Compound; Space group; System; experimental value; Functional; Remark; Result
trigonal ordered Cd₀.₅Zn₀.₅S₀.₅Se₀.₅; P3m1; neutral Se vacancy (site 1 of 4), 48-site supercell; Cd0.5Zn0.5S0.5Se0.5 (wurtzite, P63mc): band gap = 2.43 eV (film, 300 K, optical transmission); r2SCAN+D4; -; "calculated largest spacing between adjacent energy levels near the Fermi level 1.326 eV; calculated energy separation between the highest filled and lowest empty states 1.326 eV"
Pt3Ag2; I4/mmm; (101) surface, 8.3 Å film; -; HSE06; -; density of states within about 0.2 eV of the Fermi energy 0.460 states/eV per atom
orthorhombic Ba₂F₅; Ibam; -; -; optB88-vdW; -; density of states within about 0.4 eV of the Fermi energy 1.117 states/eV per atom
tetragonal CePtSi; I4₁md; (100) surface plane, 6.1-Å-thick slab; -; GAM; -; density of states within about 0.2 eV of the Fermi energy 5.221 states/eV per atom
trigonal ordered Zr₀.₂Ti₀.₈S₂; P-3m1; As on the S site (site 3 of 5), 1 of 30 replaced; -; HSE06+D3(BJ); -; calculated energy separation between the highest filled and lowest empty states 0.000 eV
rhombohedral SnGe₁₁; R3; neutral Sn vacancy, 48-site supercell; -; BEEF-vdW; -; density of states within about 0.4 eV of the Fermi energy 0.175 states/eV per atom
tetragonal Ca₂MgPd₃Sb₄; P-4m2; Sc on the Ca site, 1 of 8 replaced; -; PBEsol; -; ΔE_sub 0.89 eV
tetragonal Ni₄S; P-42₁c; (001) surface plane, 5.0-Å-thick slab; -; r²SCAN; -; work function φ 5.03 eV
Pt2Te; P63/mmc; -; -; SevenNet-l3i5 (machine-learned potential); -; volume 20.2 Å^3/atom
Hf5S7Se3; Cm; -; -; HSE06+D3(BJ); doubtful: it includes the strain energy of another functional's geometry; heat of formation -1.77 eV per atom
tetragonal Cs₂CaCl₂I₂; I4/mmm; -; -; PBEsol+D3(BJ); without LO-TO splitting; highest Γ-point phonon frequency 283 cm⁻¹
tetragonal Ca₂MgAu₃Al₄; P-4m2; neutral H in an interstitial position, 30-atom cell, μ_i = μ_i(pure element); -; r2SCAN+D3(BJ); -; defect formation energy -0.30 eV
orthorhombic Ti₄BN₂; Cmcm; neutral B vacancy, 42-atom cell, μ_i = μ_i(pure element); -; r2SCAN+D3(BJ); doubtful: it includes the strain energy of another functional's geometry; defect formation energy 2.19 eV
ThNAt; P4/nmm; sheet, 2 layers; -; HSE06+D3(BJ); -; effective mass of electrons 0.46 m₀
Ba3ScRu2O9; P-3m1; neutral O vacancy (next to 1 Ru and 1 Sc), 30-atom cell; -; HSE06; -; "net spin magnetisation per cell 2 μ_B; maximum atom-resolved spin moment 1.914 μ_B"
orthorhombic ordered In₀.₆₂₅Al₀.₃₇₅As; P222; neutral antisite Al on the In sublattice (site 3 of 4), 32-atom cell, μ_i = μ_i(pure element); -; r2SCAN+D3(BJ); -; defect formation energy -0.48 eV